With MACE-MPA-0 (machine-learned potential), we obtain for WMoGeSi3 (P4mm) a V/N of 14.0 Å^3/atom.

With PBEsol, we obtain for Zn2SeS (P2) a V/N of 18.7 Å^3/atom.

Calculations on LiSbTe2 (P-421m) with SevenNet-0 (machine-learned potential) (remark: doubtful: it relaxed to a cell whose proportions differ from the given one's by over 8%) yield a V/N of 31.3 Å^3/atom.

Calculations on half-Heusler lithium zinc phosphide with PET-OMAD-S+D3(BJ) (machine-learned potential) yield a V/N of 14.5 Å^3/atom. In the lab, LiZnP (F-43m) shows a volume of 16.08 Å³/atom (diffraction).